NaSr2Ca2B3N6 (Fmmm)
functional: rev-vdW-DF2
calculated band gap: 1.91 eV

Cs₃H₂F (No. 63)
functional: GW (G0W0 from PBEsol)
calculated band gap: 4.75 eV

magnesium aluminum oxide MgAl₁₀O₁₆ (No. 160)
functional: PBE0
calculated band gap: 7.36 eV

Al2SiSe (I-42d), at 4 GPa
functional: HSE
calculated band gap: 1.69 eV

ordered Sn₀.₅Si₀.₅O₂ (No. 149)
functional: PBEsol0
calculated band gap: 4.50 eV

ordered TiIn₀.₈Ga₀.₂ (No. 123), +3% uniaxial strain parallel to [110]
functional: r²SCAN
calculated band gap: 0.00 eV

ordered Ti₂InSn₂.₅Ge₀.₅ (No. 8)
functional: AM05
calculated band gap: 0.00 eV

intermetallic TiNbCo₅Ni (No. 25)
functional: r²SCAN
remark: doubtful
calculated band gap: 0.00 eV

potassium gold hydride KAuH₃ (No. 139)
functional: MS1
calculated band gap: 2.26 eV

magnesium silver zirconium selenide MgAg₂ZrSe₄ (No. 82), under biaxial strain of +3.6% in the (001) plane
functional: M06-SX
calculated band gap: 2.85 eV

C20H20AsF6O4S12 (P-1)
functional: PBEsol+D3(BJ)
calculated band gap: 0.00 eV

strontium palladium arsenide Sr₂Pd₄As₃ (No. 119), at 2 GPa
functional: mBEEF
calculated band gap: 0.00 eV

hafnium vanadium oxide HfVO₄ (No. 109)
functional: r²SCAN
calculated band gap: 0.00 eV

Ga₂MgSiAs₄ (No. 40)
functional: LC-ωPBE
calculated band gap: 5.35 eV

In₃Pd₂RhY₂La (No. 38)
functional: WC
calculated band gap: 0.00 eV

scandium yttrium selenide ScYSe₃ (No. 11)
functional: GGA-PBEsol
calculated band gap: 0.85 eV

AlBa₂GeP (No. 11)
functional: rSCAN
calculated band gap: 0.34 eV

hcp Ar (P63/mmc)
functional: WC
calculated band gap: 8.79 eV
experimental value: Ar (Fm-3m): optical gap 12.06 eV (n=1 exciton in vacuum-ultraviolet absorption)

cubic TiBaO₃ (No. 221), under biaxial strain of -0.8% in the (001) plane
functional: GW (G0W0 from PBE)
calculated band gap: 3.05 eV
experimental value: unstrained TiBaO3 (Pm-3m): band gap 3.41 eV (thermal gap from high-temperature equilibrium conductivity (above 600 C), conductivity minimum vs PO2)

intermetallic Mg₃Y₂Lu₂Co₂ (No. 12), ordered C2/m structure with 42% unlike-atom pairs
functional: HSE
calculated band gap: 0.00 eV

strontium gallium arsenide Sr₃Ga₂As₄ (No. 15), under biaxial strain of -1.6% in the (100) plane
functional: HSE
calculated band gap: 1.38 eV

intermetallic Hf₂TiRu (No. 123)
functional: r²SCAN
calculated band gap: 0.00 eV

α-GeTe, strained +4.5% in shear between [11̄00] and [112̄0]
functional: OFR2
remark: doubtful: the gap is so narrow that the bands may be crossed or inverted
calculated band gap: 0.04 eV
experimental value: unstrained GeTe (R3m): optical gap 0.8 eV (crystalline, approximate absorption edge, probably Burstein-shifted above the true gap)

yttrium indium chloride YInCl₆ (No. 12)
functional: PBEsol0
calculated band gap: 5.77 eV